DFT results

Ga4Al2N4SbP [Cm] by r2SCAN+SOC → mean atomic volume 14.6 Å³/atom
Ta2WSiC4 [P3m1], -1.6% biaxial strain in the (0001) plane by DFT-PBEsol → N(E) within ~0.2 eV of EF 0.487 states/eV per atom, strain energy 6.671 meV atom⁻¹, average of the two in-plane principal stresses (tension taken as positive) -5.509 GPa
KCdSb [P63/mmc] by DFT-HSE06 → ΔEf -0.46 eV atom⁻¹
Na2K2SSe [P4mm] by DFT-PBEsol → mean atomic volume 28.5 Å³/atom
ZrSi2CGe2 [Imm2], -1.5% biaxial strain in the (100) plane by DFT-r2SCAN (remark: doubtful) → strain energy 2.992 meV atom⁻¹
Mg2PbI6 [C2/m] by rVV10 → mean atomic volume 37.9 Å³/atom
Cd6S5Se [P-3m1] by r2SCAN+SOC → calculated band gap Eg 0.19 eV
Zr2Ni2Si [Immm] by DFT-PBEsol → N(E) within ~0.2 eV of EF 0.870 states/eV per atom, Voigt–Reuss–Hill shear modulus 55.46 GPa, Young's modulus (Voigt–Reuss–Hill average) 150.1 GPa, intraband plasma frequency ωp (isotropic average) 3.982 eV, product of resistivity and electron mean free path, averaged over directions 10.83 10⁻¹⁶ Ω m², Poisson's ratio (Voigt–Reuss–Hill average) 0.353
TaAu5 [C2/m], +1.5% biaxial strain in the (001) plane by EAM (force field) (remark: doubtful: it relaxed to a cell whose proportions differ from the given one's by over 8%) → strain energy 4.317 meV atom⁻¹, average of the two in-plane principal stresses (tension taken as positive) 2.597 GPa
ScInSe2 [R3m] by DFT-r2SCAN → mean atomic volume 25.6 Å³/atom
ScInS2 [R-3m] by DFT-HSE06 → cell length a 3.755 Å, c-axis length 22.38 Å, crystallographic density Dx 4.082 g/cm^3, mean nearest-neighbour distance 2.737 Å, shortest bond length from S to its first coordination sphere 2.595 Å, longest S bond length in the first coordination shell 2.595 Å
MoRh [P2/m], on the lattice of NbRh by DFT-r2SCAN → mean nearest-neighbour distance 2.758 Å, ⟨dNN⟩ (Mo site, 12-fold coordination) 2.808 Å
Zr2PdP3 [P-4m2] by DFT-HSE06 → ΔEf -1.05 eV atom⁻¹
Heusler TiCo2Al [Fm-3m], +2% uniaxial strain along [110] by DFT-PBEsol (remark: without LO-TO splitting) → highest Γ-point phonon frequency 356 1/cm
NaCl-type zirconium monosulfide by DFT (LDA) → mean atomic volume 16.8 Å³/atom; vs experiment: ZrS (P4/nmm): volume = 19.88 Å³/atom (diffraction)
MgZnY [P-62m] by r2SCAN-L → ΔEf -0.11 eV atom⁻¹
copper metasilicate [Pmma], -3% uniaxial strain along [010] by HSE06+D3(BJ) (remark: not the ground state) → highest spin moment of any atom 0.773 μB, strain energy 12.19 meV atom⁻¹, stress along the uniaxial loading direction (positive for tension) -11.68 GPa
RuCo2Ag [P3m1], at 3 GPa by DFT (LDA) → N(E) within ~0.2 eV of EF 0.974 states/eV per atom, Fermi velocity averaged over the Fermi surface 3.094 10⁵ m/s, degree of spin polarisation around EF -2.70 %, highest spin moment of any atom 1.621 μB
Ag2HgGeS2TeSe [P1] by DFT-r2SCAN → ΔEf -0.24 eV atom⁻¹
TiVNb6 [P4/mmm] by PET-MAD-S 1.6 (machine-learned potential) → Voigt–Reuss–Hill shear modulus 21.54 GPa, Young's modulus (Voigt–Reuss–Hill average) 61.09 GPa, elastic modulus C11 150.8 GPa, elastic modulus C12 119.5 GPa, elastic modulus C13 103.4 GPa, elastic modulus C33 165.0 GPa
beta-molybdenum disilicide, +2.4% biaxial strain in the (10-10) plane by PET-OMat-S+D3(BJ) (machine-learned potential) → strain energy 22.03 meV atom⁻¹, average of the two in-plane principal stresses (tension taken as positive) 10.72 GPa
rhodium diarsenide [P21/c] by DFT-PBEsol → lowest optical-branch frequency at the BZ center (negative for an imaginary mode) 99.07 1/cm, orientation-averaged phonon thermal conductivity at 300 K 28.61 W/(m·K), direction-averaged lattice contribution to the thermal conductivity at 300 K with every element isotopically pure 28.61 W/(m·K)
MoPdZn2 [P4/mmm], on the lattice of NbPdZn2 by WC → N(E) within ~0.2 eV of EF 0.616 states/eV per atom, Fermi velocity averaged over the Fermi surface 4.269 10⁵ m/s
Sn3S5Se [P31m], +1.5% biaxial strain in the (0001) plane by HSE06+D3(BJ) → lowest optical-branch frequency at the BZ center (negative for an imaginary mode) 68.78 1/cm
CdHgSeTe [Pm] by DFT-HSE06 → ΔEf -0.48 eV atom⁻¹
Al5Bi2AsSb2 [R3m] by DFT-PBEsol (remark: without LO-TO splitting) → highest Γ-point phonon frequency 340 1/cm
Ti3SiC [Pm-3m] by DFT-HSE06 → lowest optical-branch frequency at the BZ center (negative for an imaginary mode) 72.34 1/cm
BaSi2 [P6/mmm] by DFT-r2SCAN → mean atomic volume 25.0 Å³/atom; vs experiment: volume = 26.87 Å³/atom (diffraction)
lead dioxide [I4/m] by DFT-HSE06 → lowest optical-branch frequency at the BZ center (negative for an imaginary mode) 50.34 1/cm
Cr3N2 [R-3m] by SevenNet-0 (machine-learned potential) → Voigt–Reuss–Hill shear modulus 24.78 GPa, Young's modulus (Voigt–Reuss–Hill average) 73.01 GPa, elastic modulus C11 511.8 GPa, elastic modulus C12 440.0 GPa, elastic modulus C13 370.8 GPa, elastic modulus C33 708.4 GPa
Au2Cu [P4/nmm] by WC → lowest optical-branch frequency at the BZ center (negative for an imaginary mode) 52.29 1/cm
cadmium metastannate [R3c] by MACE-MPA-0 (machine-learned potential) → ΔEf -1.56 eV atom⁻¹